Computed values

NW (P-62m) was studied in r2SCAN meta-GGA, where its electronic density of states near the Fermi level (within about 0.2 eV) equals 0.780 states/eV per atom, its ħω_p (directional average) equals 5.134 eV, its in-plane Drude plasma frequency equals 5.049 eV, its ħω_p,c equals 5.300 eV, its orientation-averaged ρλ product equals 7.680 10⁻¹⁶ Ω m² and its in-plane ρ0 × λ (⊥ c) equals 9.050 10⁻¹⁶ Ω m².
HfN₂Y (R-3m) was studied in HSE06 hybrid DFT, where its minimum optical phonon frequency ω_min at the Γ point (imaginary modes negative) equals 142.4 cm^-1.
GaNi₂Pd (P4/mmm) was studied in MACE-MPA-0 (machine-learned potential) (remark: without LO-TO splitting), where its maximum zone-center phonon frequency (no LO-TO splitting) equals 232 cm^-1.
Within r2SCAN meta-GGA, GeNa₂S₃SeZn (Cm) (on the lattice of Na2ZnSnSeS3) is found to have a static relative permittivity of 7.9.
Within PET-OMAD-S (machine-learned potential), S₃SeSnTi (C2/m) is found to have a polycrystalline shear modulus in the Voigt-Reuss-Hill approximation of 24.39 GPa, a Young's modulus (Voigt–Reuss–Hill average) of 60.91 GPa, a νH of 0.249, a polycrystalline longitudinal sound velocity of 4.085 km s⁻¹, a shear sound speed (polycrystalline) of 2.362 km s⁻¹ and a Debye temperature from elastic constants of 280.1 K.
ordered K₀.₅Na₀.₅MgAs (P4mm) was studied in HSE06 hybrid DFT (remark: doubtful), where its harmonic mean of the directional hole effective masses equals 0.378 m_e.
AuCaGaLa (F-43m) was studied in rSCAN, where its calculated band-gap energy equals 0.00 eV.
Within GW (G0W0 from HSE06), NaAg3TiSe4 (P-43m) is found to have a calculated direct band gap of 3.095 eV.
Within r2SCAN meta-GGA, Be2STe (I-42d) (+3.6% biaxial strain in the (001) plane) is found to have a calculated direct band gap of 2.275 eV.
As₂O₇Zn₂ (C2/m) was studied in r2SCAN meta-GGA, where its atomic volume equals 11.9 A^3/atom. Experiment gives As2O7Zn2 (C2/c) a volume of 12.13 Å³/atom (240 K, diffraction).
ordered Mg₀.₂₅Zn₀.₇₅O (P-43m) (at 2 GPa) was studied in r2SCAN meta-GGA, where its average κL at 300 K equals 33.13 W/(m K) and its isotopically pure lattice thermal conductivity κ_pure at 300 K, averaged over x, y and z equals 36.18 W/(m K).
Al₂B₂NP₃ (C2) was studied in HSE06 hybrid DFT, where its atomic volume equals 13.2 A^3/atom.